When tetragonal EuIrGe3 [I4mm, tetragonal] is calculated with DFT (r2SCAN), the formation energy is -0.6 eV per atom. When Cs2AgBiBr6 (Fm-3m) is measured, the band gap is 2.19 eV (double perovskite). We ran LAK on cubic Cs2AgBiBr6 [Fm-3m, cubic] and found that its calculated band gap is 2.0 eV. When Ag5SbS4 [Cmc21] is calculated with vdW-DF-cx, the formation energy is -0.1 eV per atom. We ran optB88-vdW on LiGdF4 [I41/a] and found that its spin moment of Gd is 6.83 μB. Experiment gives Mn2Al3Si3O11(OH)3 (P21/m) a volume of 9.33 Å³/atom (diffraction). When Mn2Al3Si3O11(OH)3 [P21/m] is calculated with revPBE+D3 (remark: D3 may have made this false), the volume is 9 Å³ per atom. We ran SCAN on phenacite-type Ge3N4 and found that its volume is 12 Å³ per atom. When Nb4AlC3 [P63/mmc] is calculated with HSEsol, the formation energy is -0.7 eV per atom. In experiments on Bi6Cu3S10I (Pnma), the volume is 23.98 Å³/atom (296 K, diffraction). When Bi6Cu3S10I [Pnma] is calculated with revPBE+D3, the volume is 23 Å³ per atom.